{"compound": "orthorhombic AgCNS", "lab value": "volume = 20.16 Å³/atom (diffraction)", "method": "PBEsol", "mean atomic volume [A^3/atom]": 20}
{"compound": "Zn₃Cd₂MgO₆", "space_group": "Pm, no. 6", "system": "substitutional In impurity at the Cd site (In_Cd) (site 1 of 2), site fraction 1/4", "method": "r2SCAN+D4", "calculated largest energy gap near the Fermi level [eV]": 0.767, "calculated energy gap between occupied and unoccupied states [eV]": 0.000}
{"compound": "GeSi₃C", "space_group": "Cm, no. 8", "method": "r2SCAN", "D(E) averaged from about 0.4 eV below to about 0.4 eV above EF [states/eV per atom]": 0.087}
{"compound": "VHfS₂Se₂", "system": "neutral vanadium monovacancy (v_V) in a sheet, 36-atom simulation cell, with respect to the elemental phases", "method": "PBEsol", "energy of formation [eV]": 4.0}
{"compound": "Zn₃Zr", "space_group": "Pm3̄m, no. 221", "system": "substitutional W impurity at the Zr site (W_Zr), site fraction 1/8", "method": "r2SCAN+SOC", "D(E) averaged from about 0.4 eV below to about 0.4 eV above EF [states/eV per atom]": 0.544}
{"compound": "ZnNb₃", "space_group": "Pm3̄n, no. 223", "system": "substitutional Ga impurity at the Zn site (Ga_Zn), site fraction 1/8", "method": "HSE06", "substitution energy E_sub [eV]": -1.1}
{"compound": "(001) Pd₂Co surface", "space_group": "C2/m, no. 12", "system": "film thickness 5.9 Å", "method": "HSE03", "E_vac − EF [eV]": 4.5}
{"compound": "α-vanadium pentoxide", "system": "substitutional P impurity at the O site (P_O) (2-fold site), site fraction 1/20", "method": "PBEsol+DMFT", "largest paramagnetic-state d-shell local moment at long times [μ_B]": 0.233, "largest instantaneous d-shell magnetic moment [μ_B]": 1.516}
{"compound": "YCaBa₂Te₄", "space_group": "P2/m, no. 10", "system": "substitutional Ti impurity at the Y site (Ti_Y), site fraction 1/4", "method": "r2SCAN", "cell length a [Å]": 8.069, "cell parameter along the b axis [Å]": 4.644, "lattice parameter c [Å]": 8.193, "average nearest-neighbor distance at the 6-coordinate dopant site [Å]": 3.115, "atomic volume change ΔΩ/Ω0 [%]": -0.433}
{"compound": "NiCo₄Nb", "space_group": "F4̄3m, no. 216", "system": "neutral Nb-on-Ni antisite (Nb_Ni), 24-atom host supercell", "method": "r2SCAN+rVV10", "remark": "doubtful", "net spin magnetic moment per cell [μ_B]": 25.42}
{"compound": "SnCdSc₂O₆", "space_group": "R3, no. 146", "system": "neutral Sn-on-Cd antisite (Sn_Cd), 40-atom host supercell", "method": "HSE06", "remark": "doubtful", "calculated largest energy gap near the Fermi level [eV]": 2.448}
{"compound": "(110) ordered Hg₀.₅Zn₀.₅S₀.₅Se₀.₅ surface", "space_group": "P222₁, no. 17", "system": "film thickness 16.3 Å", "method": "r2SCAN", "CBM depth below vacuum [eV]": 4.6}
{"compound": "VHf4TaC6", "space_group": "P1", "method": "PBEsol", "D(E) averaged from about 0.4 eV below to about 0.4 eV above EF [states/eV per atom]": 0.317}
{"compound": "Ag2HfCl6", "space_group": "P-31m", "system": "sheet, 2 layers", "method": "mTASK", "CBM depth below vacuum [eV]": 3.2}
{"compound": "CuAuBa", "space_group": "P6̄m2, no. 187", "system": "substitutional Zn impurity at the Au site (Zn_Au), site fraction 1/8", "method": "HSE06", "substitution energy E_sub [eV]": 1.0}
{"compound": "(101̄0) CoW surface", "space_group": "R3̄m, no. 166", "system": "film thickness 6.2 Å", "method": "r2SCAN", "net magnetization [Bohr magnetons per atom]": 0.6}